How well do first-principles methods describe CdP2O6 (C2/c)?

### Volume
| source | value | notes |
|---|---|---|
| r2SCAN | 13.63 Å³/atom | calculated |
| experiment | 13.41 Å³/atom | 296 K, diffraction |